ScF3 in Pm-3m by LDA -> mean atomic volume 16 Å³/atom [experimental value: volume 16.15 Å³/atom (300 K, diffraction)]
ScInN2 in R-3m, -2.4% biaxial strain in the (0001) plane by LDA -> lowest ω_opt(Γ) (< 0 if imaginary) 146.4 1/cm
WTaSe2Te2 in P3m1, +3% biaxial strain in the (0001) plane, other dimensions held by rev-vdW-DF2 -> electronic DOS in a window of about ±0.2 eV centered on the Fermi energy 0.520 states/eV per atom, mean in-plane normal stress in the tension-positive convention 4.670 GPa
Fe6CoNi in Amm2, +0.5% biaxial strain in the (001) plane by vdW-DF -> total magnetic moment per atom 2.2 μ_B/atom
SnSb2S2Te2, sheet, +1% biaxial strain in its plane by rSCAN (remark: doubtful: the k-points may have missed a band edge, or a crossing of bands) -> E_vac − E_VBM 5.4 eV
Hf4Se7Te in Cm by LDA (remark: doubtful: it includes the strain energy of another functional's geometry) -> enthalpy of formation -1.3 eV atom⁻¹
InAg2Au in Fm-3m, at 6 GPa by WC -> mean atomic volume 17 Å³/atom
zinc silicon nitride in P3m1, -1.2% biaxial strain in the (0001) plane by GW (G0W0 from PBE) -> calculated min. direct gap 1.890 eV